DFT results

Task: estimate the PBE+D3(BJ) result for Mo2S3Te [Imm2].
Answer: lattice constant a 3.229 Å, lattice constant b 25.65 Å, lattice constant c 5.553 Å, density 6.003 g/cm³, mean distance to the nearest neighbour 2.450 Å and shortest distance from S to its first shell of neighbours 2.387 Å

Task: estimate the HSE06@PBE result for rhombohedral Li16N8Nb2O [R-3, rhombohedral].
Answer: calculated smallest direct gap 4.677 eV

Task: estimate the PET-OMat-S (machine-learned potential) result for rhombohedral BiClHg2 [R3m, rhombohedral].
Answer: formation energy -0.19 eV per atom

Q: What does RPBE give for CaZn5 [P6/mmm]?
A: The volume is 18.0 Å³ per atom.

Task: estimate the SevenNet-0+D3(BJ) (machine-learned potential) result for stannite-type Cu2GeHgS4 (+2.25% biaxial strain parallel to (001)).
Answer: energy relative to the unstrained cell 3.832 meV/atom and mean in-plane stress, positive in tension 1.386 GPa

Q: What does PET-OMat-S (machine-learned potential) give for rhombohedral ordered PbS0.75Se0.25 [R-3m, rhombohedral] (-3% biaxial strain parallel to (0001))?
A: The volume is 27.0 Å³ per atom.

Task: estimate the DFT-PBEsol result for cubic ordered KTa0.5Nb0.5O3 [Fm-3m, cubic].
Answer: volume 12.7 Å³ per atom

Q: What does DFT-PBEsol give for rhombohedral ordered In0.5Ga0.5N [R3m, rhombohedral] (+1% [0001] uniaxial strain)?
A: The energy relative to the unstrained cell is 1.073 meV/atom and the uniaxial stress, positive in tension is 2.756 GPa.

Task: estimate the WC result for monoclinic Al2B3N3P2 [Cm, monoclinic] (at 5 gigapascals).
Answer: mean electron effective mass 0.43 electron masses

Experimentally, Ge (P43212) has a = 5.93, c = 6.98 Å (γ-Ge, tetragonal, decompressed from β-Ge) and a density of 5880 kg/m³ (γ, tP12, metastable, decompressed from high pressure).
Task: estimate the DFT-PBE result for germanium-III.
Answer: lattice constant a 6.014 Å, lattice constant c 7.173 Å, density 5.578 g/cm³, mean distance to the nearest neighbour 2.523 Å, shortest distance from Ge to its first shell of neighbours 2.523 Å and longest distance from Ge to its first shell of neighbours 2.552 Å

Q: What does revTPSS give for trigonal AlAsIn2N2 [P3m1, trigonal]?
A: The calculated band gap is 0.00 eV.

Measurements on Ba2ZrTiO6 (alloy, Pm-3m) find a band gap of 3.3 eV (diffuse reflectance).
Q: What does DFT-PBEsol give for Ba2ZrTiO6 [P4/mmm]?
A: The calculated band gap is 1.84 eV.